Task: estimate the PBE result for NbTaC2 (P-6) (+2.4% biaxial strain in the (0001) plane).
Answer: density of states within about 0.4 eV of the Fermi energy 0.518 states/eV per atom

Q: What does optB88-vdW give for TiSSe (P3m1) (remark: without LO-TO splitting)?
A: The highest-frequency Γ mode without LO–TO splitting is 344 cm^-1.

Task: estimate the SCAN result for Sn8Cu3Au5 (P2/m).
Answer: density of states within about 0.4 eV of the Fermi energy 0.323 states/eV per atom

Q: What does PBE give for BeCd2S2Se (P3m1)?
A: The C33 is 125.1 GPa, the C44 is 14.57 GPa, the VRH Poisson's ratio is 0.390, the v_L (polycrystal) is 4.006 km s⁻¹, the S-wave velocity of the polycrystalline material is 1.700 km s⁻¹ and the Debye temperature from elastic wave velocities is 200.8 K.

Task: estimate the r2SCAN result for BiNaO2 (P63/mmc) (remark: doubtful: it includes the strain energy of another functional's geometry).
Answer: formation energy per atom -1.19 eV/atom

Q: What does PBE+D3(BJ) give for CH (P-3m1) (+4.5% shear strain between [11-20] and [1-100])?
A: The average nearest-neighbor distance is 1.109 Å, the shortest C–X distance (X in the first shell) is 1.109 Å and the longest C–neighbour distance in the first coordination sphere is 1.109 Å.

Task: estimate the CHGNet 0.3.0 (machine-learned potential) result for AlAg (Cmmm).
Answer: V/N 17.1 Å³/atom
Measurements on AlAg (R-3m) find a volume of 17.18 Å³/atom (diffraction).

Q: What does PBEsol give for Cs2FBr (P4/mmm) (on the lattice of Tl2FBr)?
A: The calculated bandgap is 3.85 eV.

Q: What does PBE+D3(BJ) give for tetragonal BiOBr (remark: doubtful)?
A: The static dielectric constant κ is 40.1.

Q: What does PBEsol give for ZrRbCsI6 (F-43m)?
A: The VRH Poisson's ratio is 0.283, the v_L (polycrystal) is 2.018 km s⁻¹, the S-wave velocity of the polycrystalline material is 1.110 km s⁻¹ and the Debye temperature from elastic wave velocities is 105.9 K.

Task: estimate the HSE06@PBE result for Ba3BPO3 (P63/mmc) (+2% biaxial strain in the (0001) plane, other dimensions held).
Answer: calculated smallest direct gap 2.479 eV

Task: estimate the PBEsol result for NiCo3Ru3 (R3m) (+3% uniaxial strain along [0001]).
Answer: V/N 12.1 Å³/atom

Task: estimate the PBEsol result for Zn2CdS3 (P3m1) (+0.8% biaxial strain in the (0001) plane).
Answer: harmonic mean of the directional hole effective masses 0.449 m0, elastic strain energy 0.873 meV/atom and ⟨σ_∥⟩ (tension positive) 1.006 GPa

Task: estimate the r2SCAN result for MgZn3O4 (Cm) (-1.2% biaxial strain in the (100) plane).
Answer: elastic strain energy 2.352 meV/atom and ⟨σ_∥⟩ (tension positive) -2.689 GPa

Task: estimate the PET-OMat-S (machine-learned potential) result for BaMn2Sb2 (I4/mmm) (remark: doubtful: it relaxed to a cell whose proportions differ from the given one's by over 8%).
Answer: V/N 26.9 Å³/atom

Q: What does PBE+SOC give for GaIn2P3 (Imm2) (-0.75% uniaxial strain along [100])?
A: The harmonic mean of the directional hole effective masses is 0.175 m0.

Q: What does PBE+D3(BJ) give for W2V2SSe7 (P3m1)?
A: The formation energy per atom is -0.67 eV/atom.

Task: estimate the rev-vdW-DF2 result for AsAl3B2N6 (P3m1).
Answer: cell length a 2.920 Å, c 15.46 Å, mass density 3.804 g/cm³, average nearest-neighbor distance 1.738 Å, shortest B–X distance (X in the first shell) 1.519 Å and longest B–neighbour distance in the first coordination sphere 1.737 Å

Task: estimate the PBE result for CdPb3S4 (Pmmm) (+2% biaxial strain in the (001) plane, other dimensions held).
Answer: elastic strain energy 7.306 meV/atom and ⟨σ_∥⟩ (tension positive) 2.347 GPa

Task: estimate the PBEsol result for GeSiO4 (Cmmm) (at 1.5 GPa).
Answer: cell length a 6.049 Å, b-axis length 6.114 Å, c 2.782 Å, mass density 5.317 g/cm³, average nearest-neighbor distance 1.806 Å and shortest Si–X distance (X in the first shell) 1.794 Å

Q: What does MS2 give for TaSiGe (F222) (remark: doubtful: it includes the strain energy of another functional's geometry)?
A: The formation energy per atom is -0.27 eV/atom.

Task: estimate the PBEsol0 result for ScGaO3 (Pnma).
Answer: calculated smallest direct gap 6.396 eV

Q: What does PBEsol give for SnNiAg2 (Pm) (+2.25% biaxial strain in the (001) plane)?
A: The density of states within about 0.2 eV of the Fermi energy is 0.418 states/eV per atom, the elastic strain energy is 6.826 meV/atom and the ⟨σ_∥⟩ (tension positive) is 2.890 GPa.

Q: What does r2SCAN give for Ti2ZrHfO8 (Cm)?
A: The static dielectric constant κ is 19.6.